Calculated properties

According to DFT-PBEsol, ordered In2Sc0.5Al0.5YN4 (space group P3m1) has a mass density of 5.598 g cm⁻³, a mean distance to the closest neighbouring atom of 2.107 Å, a lattice parameter along the a axis of 3.539 Å, a cell parameter along the c axis of 22.45 Å, a mean interatomic distance between aluminum and its 4 nearest neighbouring atoms of 2.045 Å and a mean interatomic distance between scandium and its 4 nearest neighbouring atoms of 2.119 Å. According to EAM (force field), FeNi2 (space group I4/mmm) (remark: without LO-TO splitting) has a maximum zone-center phonon frequency (no LO-TO splitting) of 431 1/cm. In the lab, CoNi (alloy, Fm-3m) shows a saturation moment per atom of 1.235 μB (magnetic induction). At the DFT (LDA) level, CoNi (space group R-3m) shows a magnetic moment per atom of 1.11 μB per atom. At the DFT-PBEsol level, ordered Sn0.25Si0.75O2 (space group Immm) shows a hole effective mass (harmonic mean over directions) of 1.325 mₑ and a mixing energy relative to SnO2 and SiO2 in the P42/mnm structure of 110.3 meV per atom. At the DFT-PBEsol level, HfTaSi (space group Pnma) shows a lattice parameter along the a axis of 6.915 Å, a length of lattice vector b of 3.571 Å and a cell parameter along the c axis of 8.363 Å. In experiments on GeSe (Pnma), the band gap is 1.26 eV (nanostructure, 4 layers, diffuse reflectance). According to HSE06@PBE, a free-standing 2D crystal of rhombohedral GeSe (2-layer slab) has a computed energy band gap of 1.55 eV. According to PET-OMAD-S (machine-learned potential), the (010) surface plane of MgV2O6 (space group C2/m) (t_film = 3.5 Å) has an E_surf of 0.41 J m⁻². At the LAK level, a neutral vacancy on the K sublattice (VK) in perovskite KMgF3 (space group Pm-3m) (cell size N_atoms = 40) shows a computed widest gap in the density of states around EF of 8.145 eV and a computed energy gap between occupied and unoccupied states of 0.000 eV.